Simulation summary

MACE-MPA-0 (machine-learned potential) run on Pt3P2Se2 [I213] finished: cell volume per atom = 23 Å^3/atom
GGA-PBE run on rutile vanadium dioxide [P4₂/mnm], started as P21/c finished: cell volume per atom = 10 Å^3/atom; vs experiment: volume 9.77 Å³/atom (diffraction)
GGA-PBE run on Rb2TeI6 [Fm-3m] finished: cell volume per atom = 47 Å^3/atom
GGA-PBEsol run on kotoite-type Mg₃B₂O₆, -3% biaxial strain in the (010) plane finished: cell volume per atom = 9 Å^3/atom; vs experiment: unstrained Mg3B2O6 (Pnnm): volume 9.29 Å³/atom (diffraction)